rhombohedral Nb2Ti3N5 [R-3m, rhombohedral], under biaxial strain of -1.2% in the (10-10) plane | PET-MAD-S 1.6 (machine-learned potential) | volume 9.9 Å³/atom
AlTi4N3 MAX phase, under biaxial strain of -1% in the (0001) plane | WC | volume 11.0 Å³/atom; vs expt.: unstrained AlTi4N3 (P63/mmc): volume = 11.33 Å³/atom (diffraction)
wurtzite magnesium telluride | DFT-PBEsol | volume 33.3 Å³/atom; vs expt.: volume = 33.00 Å³/atom (diffraction)
WMo3N2 [Imm2] | DFT-PBE | volume 12.3 Å³/atom
trigonal ordered Cd0.5Zn0.5Te [P3m1, trigonal] | Stillinger-Weber (force field) | volume 31.0 Å³/atom
trigonal Al2Co9Pt [P-3m1, trigonal], at a pressure of 2.5 GPa | SevenNet-l3i5 (machine-learned potential) | volume 11.4 Å³/atom
tetragonal ZrHfSr2O6 [I4/m, tetragonal] | MACE-MPA-0+D3(BJ) (machine-learned potential) | volume 13.9 Å³/atom
rhombohedral NiCo3Si4 [R3, rhombohedral] | DFT-PBEsol | volume 10.7 Å³/atom